Calculated properties

crystal; space group; case; theory; remark; total magnetic moment per atom [Bohr magnetons per atom]; expt.
CoNi4Ag3; P4mm; -; PBEsol; -; 0.47; -
WPt₂Co; No. 63; at 6 GPa; HSE06; -; 0.69; -
NiO; R-3m; -; PBEsol+U; -; 0.00; -
Cr2Te2BrI; Pmm2; spins ferromagnetic; rev-vdW-DF2; -; 1.02; -
Fe₃Co₂; No. 164; -; PBEsol+SOC; -; 2.26; -
C12H20CoN2O12; C2/m; at 2 GPa; HSE06; -; 0.06; -
TiFe₂Cd; No. 123; -; r2SCAN+SOC; doubtful; 0.94; -
H₆FeO₃F₃; No. 160; -; HSE06; not the ground state; 0.38; -
NaRuBiSbO₆; No. 146; +1.2% equibiaxial strain in (0001); PBEsol; -; 0.10; -
Ba2OsP2; I4/mmm; at 1 GPa; r2SCAN; -; 0.06; -
Ni₅Au; No. 123; -; r2SCAN+SOC; -; 0.58; -
KNdO2; R-3m; -; PBEsol+SOC; -; 0.74; -
Fe₂Co; No. 164; +2.4% equibiaxial strain in (0001); r2SCAN; -; 2.47; -
BaFeSbO₆; No. 149; ferromagnetic (10-10) sheets with alternating magnetization; HSE06; -; 0.00; -
PdF2-type nickel difluoride; No. 205; moments aligned ↑↑↓↓; r2SCAN+rVV10; -; 0.00; -
LaCuF₆; No. 166; -; MS-PBEl; -; 0.25; -
NbVBr₆; No. 162; lattice parameters set to NbVI₆ values; MS0; -; 0.25; -
CrRh3; Pm-3m; spins parallel; PBEsol; -; 0.27; -
ZnNi₃; No. 139; -; PBEsol; -; 0.28; -
WFeNi₆; No. 123; -; LDA; -; 0.55; -
Co₄PtPd₂Ni₃; No. 99; -; PBEsol; -; 1.00; -
Sr₂Co₂In; No. 71; ferromagnetic (001) sheets with alternating magnetization; r2SCAN; -; 0.00; -
cubic perovskite BaFeO₃; -; [001] axis strained uniaxially by +1.2%; TPSS; -; 0.71; unstrained BaFeO3 (cubic perovskite, Pm-3m): saturation moment per atom 0.7 μB (powder, in a saturating field, magnetisation)
Li2MnAs2O7; C2/c; -; r2SCAN; -; 0.00; -
Mo2FeB2; P4/mbm; -; WC; -; 0.36; -
VTe2; Pa-3; -; rVV10; -; 1.00; -
TaCo₂Al; No. 225; -; r2SCAN; -; 0.50; saturation moment per atom 0.375 μB
Hf₅Mn₄Co; No. 123; lattice parameters set to Hf₅Ru₄Co values; r2SCAN; -; 0.90; -
MnCu₅; No. 38; -; r2SCAN; not the ground state; 0.70; -
CrVMoN₃; No. 156; -; LDA; -; 0.21; -
CsNpCuS3; Cmcm; -; LDA; -; 0.50; -
FeNbO3; R-3c; -; v2-sregTM; -; 0.60; -